Computed values

According to SG4, NbPt [Pmma] (-0.8% strain applied along the [001] axis) has a lowest optical phonon at the zone centre (negative if imaginary) of 90.02 cm⁻¹. According to optPBE-vdW, B₂NAs [Pmn2₁] has a formation energy of 0.04 eV/atom. According to SCAN, TiVMoCo [F4̄3m] has a formation energy of -0.22 eV/atom. According to TM, MgB₂GeN₄ [I4̄2m] (at 16 gigapascals) has a volume of 8.0 Å³/atom. According to HISS, Sr₂Rh₂GeSi [P4mm] has a computed band gap of 0.00 eV. At the GGA-PBEsol level, Pb₂Zn₃S₃Se₂ [R3m] shows a hole mass (harmonic mean over directions) of 0.498 m_e. According to r²SCAN, Sn₂Bi₂STe₄ [R3m] has a hole mass (harmonic mean over directions) of 0.299 m_e. At the PET-OMat-S (machine-learned potential) level, Al₄NP₃ [Cm] shows a transverse speed of sound in a polycrystal of 4.584 km/s and an elastic Debye temperature of 581.1 K. According to GGA-PBEsol, TlBiS2 [R-3m] has a volume of 26.1 Å³/atom. Experiment gives TlBiS2 (R-3m) a volume of 26.59 Å³/atom (295 K, diffraction). According to GGA-PBEsol, ScAlN₂ [R3̄m] ([11̄00]–[112̄0] shear strain: +2.25%) has a computed smallest direct gap of 2.499 eV. According to GGA-PBEsol, Mg₃Pd₄Al₂ [P3̄m1] has a lowest optical phonon at the zone centre (negative if imaginary) of 76.29 cm⁻¹, a resistivity from phonons at 300 K (in the basal plane) of 7.632 μΩ cm, a resistivity from phonons at 300 K (along c) of 12.74 μΩ cm, an electron-phonon coupling constant λ of 0.354 and an electrons' mean free path at 300 K of 13.10 nm. At the GGA-PBEsol level, CrB-type CaSi [Cmcm] (-3% strain applied along the [100] axis) shows a volume of 22.7 Å³/atom. Experiment gives unstrained CaSi (Cmcm) a volume of 24.22 Å³/atom (diffraction). At the PET-MAD-S 1.6 (machine-learned potential) level, LaScSe2 [R3m] shows a lowest optical phonon at the zone centre (negative if imaginary) of 115.8 cm⁻¹. According to PET-MAD-S 1.6 (machine-learned potential), BaCuAgSnS3Se [P1] has an elastic Debye temperature of 209.0 K. According to r²SCAN, CoAg2Cu [P4/mmm] (remark: without LO-TO splitting) has a highest zone-center phonon of 211 cm-1. According to r²SCAN, TaNbPt₁₀ [C2/m] has a density of 19.79 g/cm³, a mean distance to the nearest neighbour of 2.738 Å, a lattice constant a of 7.878 Å, a lattice constant b of 8.019 Å, a lattice constant c of 6.228 Å and a β of the conventional cell of 108.4 °.